First-principles data

We ran DFT-PBE on zinc-blende AlAs in F-43m and found that its average volume per atom is 23.6 Å^3/atom. When it is measured, the volume is 22.67 Å³/atom (diffraction).

When cubic perovskite ScRh₃B is calculated with DFT (LDA), the average volume per atom is 13.2 Å^3/atom. When ScRh3B (Pm-3m) is measured, the volume is 13.56 Å³/atom (diffraction).

We ran PBE+D4 on B2 MgAg in No. 221 (P = 5 GPa) and found that its average volume per atom is 16.8 Å^3/atom. Experimentally, MgAg (Pm-3m) at ambient pressure has a volume of 18.00 Å³/atom (diffraction).

We ran DFT (LDA) on TiRe in Pm-3m and found that its average volume per atom is 14.3 Å^3/atom. When it is measured, the volume is 14.95 Å³/atom (diffraction).